| crystal | symmetry | system | measured | theory | remark | result |
|---|---|---|---|---|---|---|
| ScNi2Ga2 | I4/mmm | - | - | PBEsol | - | volume 14.6 Å³ per atom |
| VCrW | I4mm | - | - | SevenNet-l3i5 (machine-learned potential) | - | volume 13.6 Å³ per atom |
| ScAl5N6 | P-4m2 | +0.8% biaxial strain in the (110) plane | - | PET-MAD-S 1.6 (machine-learned potential) | - | mean lattice thermal conductivity at 300 K 109.2 W/(m K); lattice thermal conductivity across the c axis at 300 K 133.7 W/(m K); lattice thermal conductivity along the c axis at 300 K 60.22 W/(m K); mean lattice thermal conductivity at 300 K with a single isotope of each element 109.3 W/(m K) |
| ZnZr3 | P6_3/mmc | - | - | SG4 | - | formation energy -0.10 eV per atom |
| BiGa3Te6 | R3m | fixed BiSb3Te6 cell | - | r2SCAN+rVV10 | - | density of states within about 0.2 eV of the Fermi level 0.270 states/eV per atom |
| Zr4AuCu | Cmmm | - | - | MACE-MPA-0 (machine-learned potential) | - | volume 20.4 Å³ per atom |
| BiTeS2 | C2 | - | - | HSE06+D3(BJ) | - | volume 28.3 Å³ per atom |
| CaCu2Au3 | P6/mmm | - | - | GAM | - | volume 20.3 Å³ per atom |
| ZrRhPt | P6_3/mmc | - | - | OFR2 | - | formation energy -0.89 eV per atom |
| chalcopyrite silver aluminium sulfide | I-42d | - | band gap 3.13 eV (single crystal, room-temperature gap) | HSE06 | - | computed smallest direct gap 3.178 eV |
| RbGeSbBr6 | P312 | - | - | optB88-vdW | doubtful: it relaxed to a cell whose proportions differ from the given one's by over 8% | electron effective mass 0.61 electron masses |
| Al4CN2O | I-42m | - | - | r2SCAN | - | lattice constant a 4.387 Å; lattice constant c 8.954 Å; density 3.159 g/cm³; mean distance to the nearest neighbour 1.906 Å |
| Ta2Si3C4Ge | R3m | under 6 GPa | - | r2SCAN | without LO-TO splitting | highest zone-center phonon 825 cm⁻¹ |
| In2PbBr2I2 | C2/m | - | - | r2SCAN | - | volume 39.1 Å³ per atom |
| BaSr2ZnSi2O8 | P-3m1 | (11-20) biaxial strain, ε = -1.5% | - | PBEsol | - | lowest optical phonon at the zone centre (negative if imaginary) -45.13 cm⁻¹; mean electronic relative permittivity 3.572; long-wavelength refractive index (mean over directions) 1.890 |
| HfSiO4 | I41/amd | - | volume 10.73 Å³/atom (diffraction) | WC | - | volume 10.7 Å³ per atom |
| RuAl7 | P2/m | - | - | HSE06 | without LO-TO splitting | highest zone-center phonon 401 cm⁻¹ |
| CaGa2S3Se | P1 | - | - | r2SCAN | without LO-TO splitting | highest zone-center phonon 376 cm⁻¹ |
| AlInO2 | I4mm | -2% uniaxial deformation along [110] | - | r2SCAN | - | energy relative to the unstrained cell 5.412 meV/atom; uniaxial stress, positive in tension -5.833 GPa |
| GaIn3BAs5 | Cm | - | - | HSE06 | - | volume 23.8 Å³ per atom |
| SiGeO4 | P1 | - | - | r2SCAN | - | static dielectric constant 5.2 |
| Sn2As2Te5 | Cm | - | - | PBEsol | doubtful | density of states within about 0.2 eV of the Fermi level 0.206 states/eV per atom |
| CsMg4PAs2 | P4/mmm | under 1.5 GPa | - | r2SCAN | - | lattice constant a 4.387 Å; lattice constant c 10.47 Å; density 3.388 g/cm³; mean distance to the nearest neighbour 2.753 Å; shortest distance from Cs to its first shell of neighbours 3.844 Å; longest distance from Cs to its first shell of neighbours 4.387 Å |
| NaLiNb2O4 | P-3m1 | 1/1 SL | - | PBEsol+DMFT | - | computed band gap 1.86 eV |